With MACE-MPA-0 (machine-learned potential), we obtain for CdCu2SiO4 (P-3m1) (remark: doubtful: it includes the strain energy of another functional's geometry) a formation energy per atom of -0.98 eV/atom.

Calculations on intermetallic LiIr (P-6m2) with rev-vdW-DF2 yield a cell volume per atom of 13.4 Å3/atom. As measured, it has a volume of 13.36 Å³/atom (diffraction).

With PBE0, we obtain for H12CrN4Cl2I (C2/m) a net magnetization of 0.15 μB/atom.

With PBEsol, we obtain for aluminum orthophosphate (I-4) ((001) plane strained biaxially by -1.5%) an effective mass of electrons of 0.56 m_e.

With rev-vdW-DF2, we obtain for iron thiophosphate (C2/m) ((001) plane strained biaxially by -2.4%) (remark: not the ground state) a length of lattice vector a of 5.712 Å, a cell parameter along the b axis of 10.05 Å, a cell parameter along the c axis of 6.580 Å, a density of 3.357 g/cc, a nearest-neighbor distance averaged over all atoms of 2.103 Å and a min. S–1NN distance of 2.019 Å. Experimentally, FePS3 (C2/m) has a = 5.934, b = 10.294, c = 6.709 Å (single crystal, single-crystal XRD, on the paper's own axes). Experimentally, unstrained FePS3 (C2/m) has a density of 3.1 g/cm³ (X-ray density, X-ray diffraction).

With PET-OMat-S (machine-learned potential), we obtain for ordered Nb0.75Ta0.25O2 (C222) (+2% equibiaxial strain in (100), other strain components zero) a total energy per atom referenced to zero strain of 8.488 meV/atom and an average in-plane stress (tensile positive) of 5.208 GPa.

With GW (G0W0 from PBE), we obtain for tungstic oxide (P4/nmm) (+0.75% strain applied along the [001] axis) a calculated minimum vertical band gap of 1.147 eV. Experiment gives unstrained WO3 (P21/c) a smallest direct gap of 3.5 eV (direct optical gap, photoelectrochemical).

With PBE, we obtain for CdMgSSe (P3m1) a formation energy per atom of -0.99 eV/atom.

With PBE, we obtain for the copper gallium titanium oxide CuGaTi2O6 (R3) (-0.8% strain applied along the [1-100] axis) a total energy per atom referenced to zero strain of 0.453 meV/atom and a σ (uniaxial, tension positive) of -1.586 GPa.

With optB88-vdW, we obtain for PbSi4C3Ge2 (R3m) a density of states within about 0.2 eV of the Fermi energy of 0.135 states/eV per atom.

Calculations on Nb2CuAl (Pmmm) (+2% biaxial strain in the (001) plane) with PBEsol yield a density of states within about 0.2 eV of the Fermi energy of 0.685 states/eV per atom, a mean magnitude of the group velocity on the Fermi surface of 3.722 10⁵ m/s and an average in-plane stress (tensile positive) of 4.499 GPa.

With r2SCAN, we obtain for NbVO5 (Pmn21) a formation energy per atom of -2.69 eV/atom.

Calculations on the lithium copper oxide LiCuO2 (C2/m) with PBEsol yield a closest interatomic contact involving copper of 1.830 Å.

Calculations on TaNSe (P2_1/c) with r2SCAN yield a cell volume per atom of 14.6 Å3/atom.

With AM05, we obtain for cubic perovskite magnesium metatitanate an effective mass of electrons of 0.32 m_e.

With MACE-MPA-0 (machine-learned potential), we obtain for defect chalcopyrite HgAl2Se4 (I-4) (+3% biaxial strain in the (110) plane) a total energy per atom referenced to zero strain of 11.03 meV/atom and an average in-plane stress (tensile positive) of 2.142 GPa.

With SevenNet-l3i5 (machine-learned potential), we obtain for ordered Cs0.8K0.2F (C2/m) (remark: without LO-TO splitting) a highest optical phonon frequency at Γ of 205 cm-1.

With SevenNet-l3i5 (machine-learned potential), we obtain for the strontium barium zirconium oxide SrBaZr2O6 (Pmm2) a G_H of 73.61 GPa, a Young's modulus E in the Hill approximation of 188.0 GPa, a ν_VRH of 0.277, a longitudinal wave velocity of the polycrystalline aggregate of 6.576 km/s, an isotropic aggregate V_S of 3.651 km/s and a Debye temperature derived from elastic moduli of 489.4 K.

Calculations on GeLaYO4 (I4mm) with LDA (remark: doubtful: the gap is so narrow that the bands may be inverted) yield a hole eff. mass (directional harmonic avg.) of 1.750 m_e.

Calculations on ordered Hf0.5Zr0.5N (C2/m) (-1.2% strain applied along the [010] axis) with LDA yield a density of states within about 0.2 eV of the Fermi energy of 0.304 states/eV per atom.

With PET-OMat-S (machine-learned potential), we obtain for BiYSbO4Br (I4/mmm) (remark: without LO-TO splitting) a highest optical phonon frequency at Γ of 545 cm-1.

Calculations on the cobalt platinum silicide CoPtSi2 (Pmc2_1) ((001) plane strained biaxially by +2.25%) with PBEsol yield a cell volume per atom of 13.5 Å3/atom.

With PBEsol, we obtain for the vanadium tungsten nitride VWN2 (Imm2) ((010) plane strained biaxially by -2%) a density of states within about 0.2 eV of the Fermi energy of 0.458 states/eV per atom, a mean magnitude of the group velocity on the Fermi surface of 4.518 10⁵ m/s, a total energy per atom referenced to zero strain of 20.09 meV/atom and an average in-plane stress (tensile positive) of -17.78 GPa.

With EAM (force field), we obtain for Ti3Al5 (Pmmm) (+3% biaxial strain in the (001) plane, other dimensions held) a total energy per atom referenced to zero strain of 23.65 meV/atom and an average in-plane stress (tensile positive) of 6.864 GPa.